First-principles data

formula	space group	system	theory	remark	result	experiment
MnNi3Te3Se	R3m	-	HSE06 hybrid DFT	-	computed band gap Eg 0.00 eV	-
trigonal VPt3Te8	P-3m1	substitutional bismuth on the platinum site (site 2 of 2), site fraction 1/9	DFT-LDA	-	electronic density of states near the Fermi level (within about 0.4 eV) 0.556 states/eV per atom; spin polarisation near the Fermi level 39.91 %; total spin moment ms of the cell 4.804 μ_B; largest local magnetic moment (spin contribution) 1.683 μ_B	-
rhombohedral SrCaNF	R3m	-	PET-MAD-S 1.6 (machine-learned potential)	without LO-TO splitting	ω_max(Γ) 451 1/cm	-
rhombohedral strontium orthovanadate	R-3m	-	LDA+U	-	computed maximum bandgap in the neighbourhood of the Fermi energy 3.822 eV; computed energy gap between occupied and unoccupied states 3.822 eV	band gap 3.75 eV (powder, UV-vis diffuse reflectance)